With r²SCAN, we obtain for ordered In0.5Al0.5N in R3m (-0.8% biaxial strain in the (0001) plane) a volume per atom of 12.8 Å³/atom.
Calculations on ordered Ge0.75Si0.25 in P3m1 (-3% biaxial strain in the (0001) plane) with GGA-PBEsol yield a volume per atom of 20.9 Å³/atom.
Calculations on rock salt yttrium monosulfide (at 0.5 GPa) with GGA-PBEsol yield a volume per atom of 20.2 Å³/atom. As measured, YS (Fm-3m) at ambient pressure has a volume of 20.65 Å³/atom (diffraction).
With GGA-PBEsol, we obtain for ordered Rb0.5Na0.5Br in P4/mmm a volume per atom of 34.3 Å³/atom.
Calculations on hexagonal-diamond Ge in P63/mmc (started as lonsdaleite) with Tersoff (force field) yield a volume per atom of 22.6 Å³/atom. In the lab, Ge (Fd-3m) shows a volume of 22.64 Å³/atom (298 K, diffraction).
Calculations on TiAg in P4/nmm with r²SCAN yield a volume per atom of 16.8 Å³/atom. Experiment gives TiAg (P4/mmm) a volume of 17.17 Å³/atom (diffraction).
Calculations on In2AlP2As in I-4m2 with PET-OMat-S (machine-learned potential) yield a volume per atom of 25.3 Å³/atom.
Calculations on Y2ScGaN4 in R-3m with PET-OMAD-S (machine-learned potential) yield a volume per atom of 12.2 Å³/atom.
Calculations on LaIrSi3 in I4mm with GGA-PBE yield a volume per atom of 18.4 Å³/atom. When it is measured, the volume is 18.04 Å³/atom (diffraction).
With r²SCAN, we obtain for D022 niobium trialuminide in I4/mmm a volume per atom of 15.8 Å³/atom.
Calculations on InAuPdSb in P3m1 with r²SCAN yield a volume per atom of 21.4 Å³/atom.
With non-SCC DFTB (tight binding), we obtain for α-quartz silica in P3121 a volume per atom of 12.3 Å³/atom. When it is measured, the volume is 12.62 Å³/atom (diffraction).